We ran PBEsol on HSE06 bands + spin-orbit coupling on cubic zirconium platinum germanide ZrPtGe [No. 216] (uniaxial [110] strain of -2%) and found that its isotropic average of the electron mobility at T = 300 K is 63.97 cm²/Vs, its electron mobility parallel to the applied stress at 300 K is 56.55 cm²/Vs, its μ<sub>n</sub> (⊥ stress, avg., 300 K) is 67.68 cm²/Vs, its μ<sub>h</sub> (300 K, directional average) is 319.4 cm²/Vs, its longitudinal hole mobility μ<sub>h</sub> (along the stress, T = 300 K) is 522.2 cm²/Vs and its average hole mobility perpendicular to the stress at 300 K is 218.0 cm²/Vs. We ran DFT (PBEsol) on tetragonal aluminum gallium nitride Al<sub>3</sub>GaN<sub>4</sub> [No. 115] and found that its calculated smallest direct gap is 3.240 eV. In the lab, Al0.75Ga0.25N (alloy, wurtzite, P63mc) shows a band gap of 5.25 eV (film, 300 K, deep-UV photoluminescence). We ran DFT (PBEsol) on TaNbN2 [P-6m2] and found that its V/N is 11 A^3/atom. We ran DFT (PBEsol) on rock-salt HfN [Fm-3m] (+1% uniaxial strain along [001]) (remark: without LO-TO splitting) and found that its top zone-centre optical mode is 507 cm^-1. When tetragonal BaFBr [No. 129] (with the lattice vectors of BaFCl) is calculated with DFT (PBEsol), the average electron effective mass is 0.48 m_0. When ZnSiN2 [P3m1] (at 3 GPa) is calculated with SCAN, the reciprocal of the direction-averaged inverse hole effective mass is 0.741 m_0. When rhombohedral tantalum hafnium carbide TaHfC<sub>2</sub> [No. 166] (with the lattice vectors of TaNbC<sub>2</sub>) is calculated with DFT (LDA), the calculated band gap is 0.0 eV. When trigonal scandium copper sulfide ScCuS<sub>2</sub> [No. 156] (uniaxial [0001] strain of +1.6%) is calculated with DFT (PBEsol), the a is 3.687 Å, the c is 6.012 Å, the calculated density is 4.051 g/cm^3, the average nearest-neighbour interatomic distance is 2.333 Å, the minimum first-shell coordination distance d<sub>min</sub> of S is 2.259 Å and the maximum first-shell bond length around sulfur is 2.531 Å. Measurements on unstrained ScCuS2 (trigonal, P3m1) find a = 3.729, c = 6.099 Å. We ran DFT (PBEsol) on tetragonal TiSi<sub>2</sub>C<sub>3</sub> [No. 119] (under biaxial strain of +1% in the (001) plane) and found that its calculated band gap is 0.8 eV. When half-Heusler TaCoSn [No. 216] is calculated with PET-OMat-S (machine-learned potential), the V/N is 18 A^3/atom. When zinc-blende ZnSe [F-43m] is calculated with HSE06@PBE, the calculated band gap is 2.4 eV. Experiment gives it a band gap of 2.67 eV (zincblende). When trigonal Ga<sub>2</sub>PAs [No. 156] is calculated with DFT (PBEsol) (remark: without LO-TO splitting), the top zone-centre optical mode is 350 cm^-1. When RbLi3I4 [Pm-3m] is calculated with PET-OMAD-S (machine-learned potential) (remark: doubtful: the cell and its end members may not have kept one structure), the energy relative to the composition-weighted average of RbI and LiI in their Fm-3m forms is 153.1 meV per atom. When CaMg2N2 [P-3m1] is calculated with GW (G0W0@PBE), the calculated band gap is 3.2 eV. When it is measured, the band gap is 3.25 eV (powder, optical reflectance). We ran DFT (LDA) on Ti2In [I4/mmm] and found that its density of electronic states g(E) within roughly 0.2 eV on either side of the Fermi level is 1.136 states/eV per atom and its mean Fermi velocity ⟨v<sub>F</sub>⟩ is 2.607 10⁵ m/s. We ran PET-OMat-S (machine-learned potential) on cubic Cd-Au compound CdAu<sub>5</sub> [No. 216] and found that its min. optical phonon freq. at Γ (imag. as negative) is -39.41 cm^-1.